| Compound | Symmetry | Case | experiment | Functional | Result |
|---|---|---|---|---|---|
| KNbN2 | I-42d | - | - | B3LYP | calculated VBM–CBM gap 3.45 eV |
| Nb2O4IBr | Pm | - | - | HSE06 | calculated VBM–CBM gap 1.50 eV |
| B8 BaO | - | - | BaO (phase not stated): electron mass = 0.59 m_e (600 K, Hall mobility) | a calculation of effective masses (r2SCAN on HSE06's structure, without spin-orbit coupling) | avg. mh* 1.215 m0; electron density-of-states effective mass 1.267 m0; m*e along the lightest axis 0.499 m0; m*e along the heaviest axis 0.633 m0; energy separation to the next conduction band at the CBM 2.44 eV; hole density-of-states effective mass 3.083 m0 |
| InSn2IBr4 | I4/mcm | - | - | r2SCAN+rVV10 | electron density-of-states effective mass 0.93 m0; m*e along the lightest axis 0.18 m0; energy separation to the next conduction band at the CBM 1.34 eV; hole density-of-states effective mass 1.45 m0; minimum eigenvalue of the hole effective-mass tensor 0.48 m0; largest principal effective mass of holes 1.20 m0 |
| NbIrB | Pnma | - | - | PBE | magnetization M 0.00 μB/atom |
| KInS2 | R-3m | temperature: 300 | - | Boltzmann equation in PET-MAD (on a structure that the potential relaxed and DFT didn't) | average κL at 300 K (MLIP, BTE) 2.90 W/m-K; lattice thermal conductivity (LTC) along the highest-LTC direction, MLFF-based BTE, 300 K 3.20 W/m-K; lattice thermal conductivity along the least conductive direction at 300 K (BTE, machine-learned potential) 2.20 W/m-K; κL,max/κL,min at 300 K (MLIP, BTE) 1.44; κL,avg (300 K, isotopically pure, BTE, MLIP) 2.90 W/m-K; mode-averaged relative phonon linewidth ⟨Γ/ω⟩ (MLFF + BTE, 300 K) 3.7 % |
| InZrTe2 | P-6m2 | - | - | r2SCAN | cell volume per atom 29.4 Å³ per atom |
| AgGaGeSe4 | I-4 | - | - | r2SCAN | ΔHf -0.45 eV atom⁻¹ |
| K2Hf(BO3)2 | P-3m1 | - | - | r2SCAN | mass density 4.08 g/cm3 |
| Cs2NaGaAs2 | Ibam | - | - | a fit to the RPA's screening (on r2SCAN's bands) | screening wavenumber 1.13 Å⁻¹ |
| Ba2IrPdI | P-6m2 | - | - | r2SCAN+rVV10 | cell volume per atom 32.2 Å³ per atom |
| La2TlH2 | I4/mmm | - | - | r2SCAN | mass density 7.48 g/cm3; decomposition energy (negative if stable) -33 meV atom⁻¹; E_coh 3.61 eV atom⁻¹; Fermi-level density of states 0.33 per eV per atom |
| LaCuSiH | P3m1 | - | - | isotropic Eliashberg theory in PBEsol | superconducting Tc within the isotropic approximation to Eliashberg theory 1.0 K |
| Hg2Pb | P6222 | - | - | a learned potential, harmonic, on a structure that the potential relaxed and DFT didn't | minimum optical mode frequency at Γ from a machine-learning force field (MLFF, imaginary modes negative) 1 cm^-1; highest zone-centre mode wavenumber from an ML force field neglecting LO/TO splitting 84 cm^-1; lowest phonon frequency at cell-doubling wavevectors from a machine-learning potential (negative if imaginary) -2 cm^-1; maximum phonon frequency (machine-learning potential) 91 cm^-1 |
| K2PdH3 | Immm | - | - | r2SCAN+rVV10 | spin polarization of the current (negative for minority spin) 0.0 %; square root of the Fermi-surface average of v_F² 7.33 10⁵ m/s; lowest Drude plasma frequency in any crystal direction 1.02 eV; ρλ figure of merit 34.0 10⁻¹⁶ Ω m²; best-axis ρλ product 15.0 10⁻¹⁶ Ω m²; ρλ along the worst axis 223.4 10⁻¹⁶ Ω m² |
| SrMg2 Laves phase | - | - | - | r2SCAN, for the best-conducting or the mean polarisation | energy ħω_pl of the lowest plasma resonance (highest-conductivity or mean polarisation) 9.48 eV |
| LiZnGa | P6_3/mmc | - | - | r2SCAN | integrated solar absorptance A_sol of an optically flat surface 27 %; plasmonic quality factor −ε1/ε2 at 250 nm 1.79; optical reflectance for 250 nm light 71 %; T_vis (daylight, 10 nm thick film) 19 %; absolute reflectance anisotropy between polarizations at 250 nm 3 points |
| NaAu4Zn2 | I4/mmm | - | - | PBEsol | phonon-limited resistivity along the most conductive direction at 300 K 5.98 μΩ·cm; electrical resistivity anisotropy ratio (max/min) 1.37; ρph(77 K) from Ziman's resistivity formula 1.51 μΩ·cm; phonon-limited temperature coefficient of resistivity α (300 K) 0.34 % per K; Drude transport lifetime τtr at T = 300 K 18.5 fs; plasma frequency (PBEsol) 6.02 eV |
| Hg2Ta2O7 | Fd-3m | - | - | r2SCAN | mass density 10.09 g/cm3; decomposition energy (negative if stable) -23 meV atom⁻¹; E_coh 5.49 eV atom⁻¹ |
| SrCaPd2P2 | P-6m2 | - | - | r2SCAN | ΔHf -1.12 eV atom⁻¹ |
| Rh3InPb2 | P6_3/mmc | - | - | r2SCAN+rVV10 | ΔHf -0.23 eV atom⁻¹ |
| 6R-TaS2 | - | no spin | TaS2 (Fmm2): volume = 35.06 Å³/atom (diffraction) | r2SCAN+rVV10 | cell volume per atom 19.3 Å³ per atom |
| BaZr(AsO4)2 | C2/m | - | - | r2SCAN | magnetization M 0.00 μB/atom |
| Cs2AgBiCl6 double perovskite | Fm-3m | - | - | r2SCAN+rVV10 | ΔHf -1.65 eV atom⁻¹ |
| In2TeSe2 | Cm | - | - | r2SCAN+rVV10 | cell volume per atom 29.9 Å³ per atom |
| NbSe3 | P2_1/m | - | - | r2SCAN | ΔHf -0.75 eV atom⁻¹ |
| Y3Ir3SiP2 | P-62m | - | - | PBEsol | phonon-limited resistivity along the most conductive direction at 300 K 13.84 μΩ·cm; electrical resistivity anisotropy ratio (max/min) 6.51; ρph(77 K) from Ziman's resistivity formula 5.15 μΩ·cm; phonon-limited temperature coefficient of resistivity α (300 K) 0.37 % per K; Drude transport lifetime τtr at T = 300 K 12.7 fs; plasma frequency (PBEsol) 3.48 eV |
| BiAsO4 | I4_1/amd | - | - | DD-r2SCANH with spin-orbit coupling | calculated VBM–CBM gap 4.87 eV |
| Li2BeCl4 | Pmn2_1 | - | - | r2SCAN, for one domain at 0 K | magnitude of the longitudinal piezoelectric coefficient d33 along c 10.7 pC/N |
| InPb3 | R-3m | - | - | r2SCAN | ΔHf 0.01 eV atom⁻¹ |
| HgAlCl4 | P-1 | - | - | r2SCAN+rVV10 | mass density 3.87 g/cm3; decomposition energy (negative if stable) 4 meV atom⁻¹; E_coh 3.10 eV atom⁻¹ |
| Li3Be2GeSi | R3m | - | - | PBEsol with the coupling to phonons | γ 5.36 mJ/(mol K²) |